Computed values

We ran HSEsol on CuMnO₂ (copper manganese oxide) (C2/m) and found that its energy of formation is -1.48 eV per atom. When chalcopyrite cadmium tin arsenide is calculated with HSE06, corrected for spin-orbit coupling, the calculated band gap is 0.13 eV. When it is measured, the band gap is 0.26 eV (chalcopyrite). When rhombohedral perovskite praseodymium aluminate is calculated with r2SCAN, the isotropic shear modulus is 127 GPa, the isotropic Young's modulus is 316 GPa, the isotropic Poisson's ratio is 0.244, the elastic constant C11 is 376 GPa, the elastic constant C12 is 137 GPa and the elastic constant C13 is 97.8 GPa. When pyrite-type nickel disulfide is calculated with r2SCANh, the volume is 15.7 Å³ per atom. Experimentally, NiS2 (Pa-3) has a volume of 15.33 Å³/atom (diffraction). When PbCrO4 (P21/c) is calculated with PBE0, the calculated band gap is 3.82 eV. In the lab, PbCrO4 (P21/c) shows a band gap of 2.3 eV (monazite, monoclinic P21/n, optical absorption). When 3R-ZrCl2 (R3m) is calculated with r2SCAN-L, the volume is 22.3 Å³ per atom. Measurements on it find a volume of 21.33 Å³/atom (diffraction). We ran RPBE on fayalite (iron orthosilicate) and found that its energy of formation is -1.54 eV per atom. Experimentally, it has a formation enthalpy of -1479.9 kJ/mol (fayalite, 298 K). We ran vdW-DF2 on cesium tetrachlorocuprate (Cs₂CuCl₄) (Pnma) and found that its volume is 34.7 Å³ per atom. As measured, Cs2CuCl4 (Pnma) has a volume of 32.85 Å³/atom (diffraction).